Computed values

Compound, Symmetry, Case, Functional, Remark, Result, experiment
In3GaSe4, R3m, +2% biaxial strain in the (0001) plane, PET-MAD-S 1.6+D3(BJ) (machine-learned potential), -, strain energy 5.841 meV per atom; mean in-plane normal stress in the tension-positive convention 1.641 GPa, -
Fe9Co2Mn, P4/mmm, -, DFT-r2SCAN, -, polycrystalline shear wave velocity 3.312 km s⁻¹; Θ_D (elastic) 483.2 K, -
Ta3Pt2, I4/mmm, on the lattice of Ta3Au2, SCAN, -, DOS near E_F (about ±0.2 eV) 0.729 states/eV per atom, -
Cs2NaIrO6, Fm-3m, -, DFT-PBEsol, -, Voigt–Reuss–Hill shear modulus 22.77 GPa; Young's modulus (Voigt–Reuss–Hill average) 58.14 GPa; elastic modulus C11 67.08 GPa; elastic modulus C12 31.56 GPa; elastic modulus C44 26.89 GPa, -
Rb3NaAg2Bi2, Pm, -, optB88-vdW, -, cell volume per atom 36.5 Å^3/atom, -
Al5As4Sb, I-4, "+2.25% uniaxial strain along [001], other dimensions held", GFN1-xTB (tight binding), -, strain energy 3.127 meV per atom; tension-positive uniaxial stress 1.969 GPa, -
SiGe4, R-3m, -, GW (G0W0@HSE06), -, calculated minimum vertical band gap 1.229 eV, "Si0.2Ge0.8 (hexagonal (lonsdaleite, 2H) random alloy, P63/mmc): band gap 0.57 eV (nanostructure, 4 K, photoluminescence)"
CrRuIrGa, R3m, +1% uniaxial strain along [1-100], DFT-HSE06, doubtful, calculated band gap 0.22 eV, -
PdCu8, I4/mmm, +1.2% uniaxial strain along [001], GFN1-xTB (tight binding), -, strain energy 0.202 meV per atom; tension-positive uniaxial stress 0.443 GPa, -
SnBr2, P-3m1, -, r²SCAN+rVV10, -, cell volume per atom 33.8 Å^3/atom, -
TiCu2Zn, P4/mmm, -, DFT-HSE06, -, enthalpy of formation -0.05 eV/atom, -
UAuGa, P6_3/mmc, -, DFT-HSE06, -, calculated band gap 0.00 eV, -
ZrTi2MoZn2, Cmmm, "+3% uniaxial strain along [001], other dimensions held", DFT-r2SCAN, -, mean nearest-neighbor separation 2.768 Å; min. Zr–1NN distance 2.821 Å; distance from Zr to its farthest first-shell neighbor 3.396 Å, -
Ta7Pd6, R-3m, -, DFT-r2SCAN, -, crystal density 14.77 g/cm³; mean nearest-neighbor separation 2.665 Å; lattice constant a 5.175 Å; cell length c 27.71 Å; ⟨d⟩ from the Pd site to its 12 NNs 2.803 Å, -
LiMgPt3Si, R3m, -, DFT-r2SCAN, -, cell volume per atom 15.7 Å^3/atom, -
Sc6MnAs2, P-62m, -, DFT-HSE06, -, DOS near E_F (about ±0.2 eV) 0.382 states/eV per atom, -
Sc2Ni9Ga, P4/mmm, -, DFT-HSE06, doubtful: it includes the strain energy of another functional's geometry, enthalpy of formation -0.38 eV/atom, -
AuAgZn2, Fm-3m, -, v2-sregTM, -, DOS near E_F (about ±0.2 eV) 0.240 states/eV per atom; avg. Fermi velocity v_F 14.20 10⁵ m/s, -
Eu2Zn7Al, P-4m2, +2% uniaxial strain along [110], MACE-MPA-0 (machine-learned potential), -, cell volume per atom 20.2 Å^3/atom, -
PtPdV6Si4, Pm, -, mBEEF, -, DOS near E_F (about ±0.4 eV) 0.655 states/eV per atom, -
Mg4STe3, P3m1, -, PET-OMat-S (machine-learned potential), -, Voigt–Reuss–Hill shear modulus 12.05 GPa; Young's modulus (Voigt–Reuss–Hill average) 32.59 GPa; elastic modulus C11 54.12 GPa; elastic modulus C12 30.20 GPa; elastic modulus C13 26.20 GPa; elastic modulus C33 58.98 GPa, -
face-centered cubic Ti, -, -, rMS-RPBEl, -, cell volume per atom 17.6 Å^3/atom, Ti (P63/mmc): volume 17.66 Å³/atom (diffraction)
Hf2C, P-3m1, -, OFR2, -, enthalpy of formation -0.76 eV/atom, -
AuTlCl4, C2/m, -, SCAN, doubtful, direction-averaged hole mass m_h (harmonic mean) 1.637 m_0, -